Simulation summary

C49 TiSi2 (space group Cmcm) by r²SCAN → phonon-limited resistivity at 300 K 17.1 μΩ cm; vs observed: resistivity = 60 μΩ cm (C49)
Cu₄KSe₃ (space group P4/mmm, no. 123) by r²SCAN → phonon-limited resistivity at 300 K 84.5 μΩ cm; vs observed: resistivity = 180 μΩ cm (single crystal, 300 K, dc four-probe)
LaPtPb (space group P-62m) by r²SCAN → phonon-limited resistivity at 300 K 73.6 μΩ cm
B2 AgMg by r²SCAN → phonon-limited resistivity at 300 K 3.7 μΩ cm; vs observed: resistivity = 4.873 μΩ cm